{"formula": "RhPd₈", "sg": "I4/mmm", "case": "+1.5% isotropic strain within the (001) plane", "xc": "PET-OMAD-S (machine-learned potential)", "volume [Å3/atom]": 14.5}
{"formula": "GeSnC", "sg": "Fdd2", "xc": "PET-OMat-S (machine-learned potential)", "volume [Å3/atom]": 18.9}
{"formula": "SnZn5Te6", "sg": "P3m1", "xc": "DFT (PBEsol)", "volume [Å3/atom]": 30.1}
{"formula": "Ba2Pb2As2O", "sg": "I4/mmm", "xc": "r2SCAN meta-GGA", "volume [Å3/atom]": 29.3}
{"formula": "HfZr₂S₃Te₃", "sg": "Cm", "case": "+2.4% isotropic strain within the (001) plane", "xc": "r²SCAN+D3(BJ)", "volume [Å3/atom]": 27.9}
{"formula": "LiZn₂GaS₄", "sg": "I4̄2m", "case": "-1.6% isotropic strain within the (100) plane", "xc": "DFT (PBEsol)", "volume [Å3/atom]": 19.0}
{"formula": "Ag₁₂In₃Bi", "sg": "Im3̄m", "xc": "r2SCAN meta-GGA", "volume [Å3/atom]": 18.9}
{"formula": "ordered Mg₀.₅Hg₀.₅MnTe₂", "sg": "R3m", "xc": "r2SCAN meta-GGA", "remark": "not the ground state", "volume [Å3/atom]": 33.4}
{"formula": "CuAuSn", "sg": "I4/mmm", "xc": "SevenNet-l3i5 (machine-learned potential)", "volume [Å3/atom]": 18.9}
{"formula": "alpha-RuI₃", "sg": "R3̄", "xc": "rVV10", "volume [Å3/atom]": 32.6}
{"formula": "Ti₂IrAl₅", "sg": "C2/m", "xc": "HSE03", "volume [Å3/atom]": 15.3}
{"formula": "Ba₃ZrTi₂O₉", "sg": "Amm2", "case": "+1% isotropic strain within the (001) plane", "xc": "DFT (PBEsol)", "volume [Å3/atom]": 13.4}
{"formula": "MgCdTe2", "sg": "Cm", "case": "Cm order with 54% unlike pairs", "xc": "SevenNet-0+D3(BJ) (machine-learned potential)", "volume [Å3/atom]": 33.9}
{"formula": "Fe₂GaSi", "sg": "P4/mmm", "xc": "r2SCAN meta-GGA", "volume [Å3/atom]": 10.9}
{"formula": "TiHf₂TaO₈", "sg": "C222", "xc": "DFT (PBEsol)", "remark": "not the ground state", "volume [Å3/atom]": 13.1}
{"formula": "alpha-cristobalite GeO2", "sg": "P41212", "case": "+2.4% biaxial strain in the (100) plane", "xc": "DFT (PBEsol)", "volume [Å3/atom]": 15.5, "experiment": "unstrained GeO2 (P42/mnm): volume = 9.26 Å³/atom (diffraction)"}